Formula & Symmetry & System & Theory & Remark & Result & observed \\
\hline
Ta₂NbMoC₄ & Cm & (001) in-plane biaxial strain of +2.4% & PET-OMAD-S (machine-learned potential) & - & average volume per atom 11.1 Å³/atom & - \\
ordered In₀.₁₂₅Ga₀.₈₇₅S & P3m1 & - & PBE+D3(BJ) & - & computed direct gap Eg,dir 1.341 eV & - \\
YAlN₂ & R-3m & - & r²SCAN & - & direction-averaged hole mass mh (harmonic mean) 0.462 m0 & - \\
ordered GaTe₀.₂₅Se₀.₇₅ & P3m1 & strained +0.75% in shear between [1-100] and [0001] & PBE+D3(BJ) & - & average nearest-neighbor distance 2.492 angstrom; shortest Te nearest-neighbour distance 2.620 angstrom; maximum distance from Te to its first-shell neighbors 2.622 angstrom & - \\
hexagonal molybdenum monophosphide & - & - & r²SCAN & - & DOS near EF (about ±0.2 eV) 0.372 states/eV per atom; ⟨vF⟩ 6.427 10⁵ m/s & - \\
lithium niobate-type TiFeO₃ & - & - & PBE & doubtful & DOS near EF (about ±0.2 eV) 0.430 states/eV per atom; spin polarization near the Fermi level -100 % & - \\
Ca2ZrTiO6 & R3m & - & PBE & doubtful: it includes the strain energy of another functional's geometry & total-energy difference E − E_P4/mmm -38.89 meV/atom & - \\
ordered SrHf₀.₅Zr₀.₅O₃ & P4/mbm & - & PBE & - & computed VBM–CBM gap 3.98 eV & - \\
CaRu2SnO6 & R32 & - & revTPSS & - & DOS near EF (about ±0.2 eV) 0.526 states/eV per atom; spin polarization near the Fermi level -53.67 %; max. atomic spin moment ms 0.949 Bohr magnetons & - \\
Ag2ZnSnS4 & Pmn21 & - & LDA & - & computed direct gap Eg,dir 0.364 eV & - \\
LiGe & Immm & - & r²SCAN & - & average volume per atom 19.8 Å³/atom & LiGe (I41/a): volume 17.23 Å³/atom (293 K, diffraction) \\
Cd₃Hg₃S₅Se & Cm & - & PBEsol & - & average nearest-neighbor distance at the 4-coordinate Hg site 2.571 angstrom & - \\
PdNi₆Al & P4/mmm & (001) in-plane biaxial strain of -0.8% & PBEsol & - & lattice strain perpendicular to the (001) planes 1.040 % & - \\
2H-CuScO2 & P63/mmc & - & rev-vdW-DF2 & - & average volume per atom 12.9 Å³/atom & volume 12.79 Å³/atom (300 K, diffraction) \\
Ta₄Ru₂N₃ & C2/m & (001) in-plane biaxial strain of +1.5% & r²SCAN & - & average volume per atom 13.0 Å³/atom & - \\
vanadium dioxide fluoride (VO₂F) & P4/mmm & - & PBEsol & - & average volume per atom 12.5 Å³/atom & - \\